First-principles data

* monoclinic CuNdS₂ (P2₁/c): r2SCAN+rVV10 V/N 19.6 Å3/atom; vs measured: volume 19.83 Å³/atom (diffraction)
* tetragonal CrMg₆LiO₈ (P4/mmm): HSE06 V/N 9.0 Å3/atom
* LaCu3 (Cmcm): r2SCAN V/N 17.6 Å3/atom
* tetragonal Pt₄CsGe₄ (I4/m): r2SCAN V/N 20.6 Å3/atom
* hexagonal Ta₅Ge₃B (P6₃/mcm): r2SCAN+rVV10 V/N 15.0 Å3/atom
* baddeleyite-type NbON: r2SCAN+rVV10 V/N 10.7 Å3/atom; vs measured: volume 10.65 Å³/atom (diffraction)
* monoclinic GaMgAgSe₃ (Cm): HSE06 V/N 25.6 Å3/atom
* tetragonal In₂Cs₃Br₇ (I4/mmm): r2SCAN V/N 39.4 Å3/atom
* cubic double perovskite NbAlSr₂O₆: r2SCAN V/N 11.8 Å3/atom
* trigonal CuRh₂ (P-3m1): r2SCAN V/N 13.1 Å3/atom
* tetragonal ZnPd₁₅La₁₆Sb₃₂ (I-42m): r2SCAN+rVV10 V/N 25.6 Å3/atom
* triclinic MnCd₁₆Si₁₅N₃₂ (P1): r2SCAN V/N 11.9 Å3/atom
* orthorhombic AlHg₂CuTe₄ (Pmn2₁): r2SCAN+rVV10 V/N 30.6 Å3/atom
* HfTaTc2 (Fm-3m): r2SCAN V/N 16.5 Å3/atom
* LaNi4Rh (Cmmm): r2SCAN V/N 14.7 Å3/atom
* tetragonal ordered Mg₀.₂₅Cd₀.₂₅Zn₀.₅Te (I-4): r2SCAN V/N 31.4 Å3/atom
* rhombohedral TaCaN₂ (R-3m): r2SCAN V/N 12.0 Å3/atom
* triclinic Zn₈Ge₈Te₈SO₄₇ (P1): r2SCANh V/N 10.9 Å3/atom
* rhombohedral NiBaF₆ (R-3m): r2SCAN+U V/N 13.5 Å3/atom
* tetragonal ThCeCN (P4/mmm): r2SCAN V/N 18.0 Å3/atom
* half-Heusler RhTiSb, no spin: r2SCAN+rVV10 V/N 18.8 Å3/atom
* tetragonal Al₂Zn₅S₈ (I-4m2): r2SCAN+rVV10 V/N 19.8 Å3/atom
* monoclinic Ti₇Zn₁₆PbO₃₂ (C2/m): r2SCANh V/N 10.9 Å3/atom
* orthorhombic Al₂CS (Pna2₁): r2SCAN V/N 15.2 Å3/atom